Rh5Ni (space group #123), ε_[001] = +2%, uniaxial by MACE-MPA-0 (machine-learned potential) => V/N 13.8 Å3/atom
Mo2CuNi (space group Pmm2), on the lattice of Mo2IrNi by optB86b-vdW => near-Fermi-level density of states (DOS, window half-width ≈ 0.2 eV) 0.854 states/eV per atom, average electron speed at the Fermi level 3.036 10⁵ m/s
RbMg4P2Sb (space group #123) by DFT-PBEsol (remark: without LO-TO splitting) => highest phonon wavenumber at q = 0 (without LO–TO splitting) 327 1/cm
Y3CuO6 (space group #2) by DFT (LDA) => V/N 12.3 Å3/atom
Ta2H (space group I41/amd) by DFT-HSE06 => V/N 12.7 Å3/atom
Ni3Ge (space group #194), +2.4% strain along [1-100], no Poisson relaxation by PET-OMat-S (machine-learned potential) => strain-induced change in total energy 5.691 meV per atom, tension-positive uniaxial stress 6.491 GPa
orpiment (As2S3) by PET-OMAD-S+D3(BJ) (machine-learned potential) (remark: doubtful: it relaxed to a cell whose proportions differ from the given one's by over 8%) => V/N 19.7 Å3/atom; vs experiment: volume 23.14 Å³/atom (diffraction)
BaSrBi2O2Se3 (space group #8) by HSE12s => calculated band gap 1.82 eV
Mg5ZnO6 (space group P-3m1) by PET-OMAD-S (machine-learned potential) => lattice thermal conductivity at 300 K, averaged over x, y and z 12.96 W/(m·K), κL (⊥ c, 300 K) 15.37 W/(m·K), c-axis lattice thermal conductivity at 300 K 8.159 W/(m·K), directionally averaged lattice thermal conductivity at 300 K without isotope scattering 13.68 W/(m·K)
Zr2SnN (space group R3m) by DFT-r2SCAN => resistivity ρ at 300 K 19.1 μΩ·cm
Al2Si2O7 (space group #12) by HSE06+BSE => index of refraction at 589 nm (excitons included) 1.805; vs experiment: Al2Si2O7 (high-pressure phase): refractive index 1.757 (at 589 nm, mean index, synthesised above about 100 kbar, possible OH content)
KB2BiO6 (space group #148), at the lattice parameters of KB2SbO6 by DD-r2SCANH => calculated minimum direct band gap 5.509 eV
AlTaO4 (space group C2/m) by DFT-r2SCAN => E_form -3.20 eV/atom
KSnSb (space group #160) by LDA (VWN) => calculated band gap 0.24 eV; vs experiment: KSnSb (P63mc): optical gap 0.54 eV (from a Tauc plot for an indirect gap, at an unstated temperature, by diffuse reflectance)
KRbRuSe2Cl4 (space group I-4m2) by DFT-HSE06 => calculated minimum direct band gap 0.969 eV
AlB2-type HfB2 (space group #191) by DFT-PBEsol => near-Fermi-level density of states (DOS, window half-width ≈ 0.4 eV) 0.097 states/eV per atom, isotropically averaged Drude plasma energy 4.732 eV, in-plane Drude plasma frequency 4.813 eV, free-carrier plasma energy in the c direction 4.566 eV, (ρλ)_avg over directions 21.63 10⁻¹⁶ Ω m², ρλ perpendicular to the c-axis 20.91 10⁻¹⁶ Ω m²
BaPdInZn2 (space group I4mm), on the lattice of BaPdInSn2 by r2SCAN+SOC => near-Fermi-level density of states (DOS, window half-width ≈ 0.2 eV) 0.645 states/eV per atom
MgHfNi2 (space group #65) by SevenNet-l3i5 (machine-learned potential) => V/N 15.6 Å3/atom
Fr2TlInI3Br (space group #6) by DFT-HSE06 (remark: doubtful: it includes the strain energy of another functional's geometry) => ΔH_mix relative to Fr2Tl2I3Br (Pm) and Fr2In2I3Br (Pm) -0.218 meV per atom
ZrRhPdAu (space group Pmmm) by r2SCAN+SOC => E_form -0.77 eV/atom
Rb2MgI4 (space group #139), at the lattice parameters of Cs2MgI4 by DFT-PBEsol (remark: without LO-TO splitting) => highest phonon wavenumber at q = 0 (without LO–TO splitting) 175 1/cm
ZnSnBi2 (space group I-42d) by DFT-PBEsol => bulk modulus B0 40 GPa
TaV2S5Se (space group #156) by r2SCAN+D3(BJ) (remark: doubtful: the cells may be in different spin or electronic states, so their differences needn't come from the stated change) => near-Fermi-level density of states (DOS, window half-width ≈ 0.2 eV) 0.285 states/eV per atom
Mg2Cd2Zn2Te5Se (space group C2) by DFT-r2SCAN => static εr 9.5
CaPtP (space group #109) by DFT-r2SCAN => V/N 19.5 Å3/atom
La3H2FCl6 (space group Cm) by HSE06+D3(BJ) => Hill shear modulus 20.15 GPa, Hill-averaged Young's modulus 50.52 GPa, maximum phonon frequency at Γ (simulation cell) 1148 1/cm, ΔH_mix relative to LaHCl2 (R3m) and LaFCl2 (R3m) 2.304 meV per atom, VRH Poisson's ratio 0.254
W4Si3C (space group #42) by DFT (LDA) (remark: doubtful: it includes the strain energy of another functional's geometry) => E_form 0.10 eV/atom
ZrMo2SiC4 (space group #156), +1% equibiaxial strain in (10-10) by DFT-PBEsol => near-Fermi-level density of states (DOS, window half-width ≈ 0.2 eV) 0.336 states/eV per atom, strain-induced change in total energy 2.105 meV per atom, average in-plane normal stress (+ tensile, − compressive) 2.802 GPa
ZrTiTa2Si2 (space group #99) by DFT-r2SCAN => near-Fermi-level density of states (DOS, window half-width ≈ 0.2 eV) 0.432 states/eV per atom
MoTiAl2 (space group P4/mmm) by DFT-PBEsol => E_form -0.31 eV/atom
Sc2Se (space group #164) by DFT-PBEsol => phonon resistivity ρph perpendicular to c at T = 300 K 72.03 μΩ·cm, phonon-limited electrical resistivity ρc at 300 K 65.15 μΩ·cm, total EPC strength λ 0.283, electron MFP at 300 K 3.214 nm
H2Pb2Se2BrCl (space group #8) by HSEsol => calculated band gap 2.37 eV